Crystal  Space group  System  Method  Remark  Result  experiment
rhombohedral Ge5 Pb1 Sn2  #160  -  GGA-PBEsol  -  near-Fermi-level density of states (DOS, window half-width ≈ 0.2 eV) 0.146 states/eV per atom; polycrystalline shear modulus in the Voigt-Reuss-Hill approximation 25.96 GPa; Hill-averaged Young's modulus 66.39 GPa; single-crystal elastic constant C11 85.81 GPa; single-crystal elastic constant C12 33.06 GPa; single-crystal elastic constant C13 28.15 GPa  -
tetragonal Pd5 Sn7  #107  -1.5% strain applied along the [100] axis  HSE  -  near-Fermi-level density of states (DOS, window half-width ≈ 0.4 eV) 0.295 states/eV per atom; strain-induced change in total energy 1.439 meV/atom; uniaxial stress (+ tensile, − compressive) -1.489 GPa  -
monoclinic I4 In1 K1 Rb2  #10  -  PET-OMat-S (machine-learned potential)  -  bulk elastic modulus 10 GPa  -
Ruddlesden–Popper Sr<sub>4</sub>Ti<sub>3</sub>O<sub>10</sub>  -  (001) biaxial strain, ε = +1%  r2SCAN+D3(BJ)  -  lowest zone-center optical phonon frequency (negative if imaginary) -82.64 1/cm; mean electronic dielectric constant ε<sub>∞</sub> 5.088; mean long-wavelength refractive index 2.256; double refraction (n<sub>e</sub> − n<sub>o</sub>) -0.026  unstrained Sr4Ti3O10 (I4/mmm): electronic permittivity = 4.7 (powder, infrared reflectivity fit)
MnRh2Al3  P4/mmm  +3% biaxial strain in the (110) plane  HSE  doubtful: the cells may be in different spin or electronic states, so their differences needn't come from the stated change; without LO-TO splitting  maximum zone-center phonon frequency (no LO-TO splitting) 381 1/cm  -
trigonal Al1 B1 N2  #156  at a pressure of 5 GPa  GGA-PBEsol  without LO-TO splitting  maximum zone-center phonon frequency (no LO-TO splitting) 1036 1/cm  -
tetragonal B5 N4 P1  #82  -  r²SCAN  -  directionally averaged hole effective mass (harmonic mean) 0.542 m0  -
monoclinic Ag2 Au1 Mg3 Pd6  #12  (001) biaxial strain, ε = +0.8%  r²SCAN  -  near-Fermi-level density of states (DOS, window half-width ≈ 0.4 eV) 0.325 states/eV per atom; strain-induced change in total energy 1.492 meV/atom; ⟨σ<sub>∥</sub>⟩ (tension positive) 1.852 GPa  -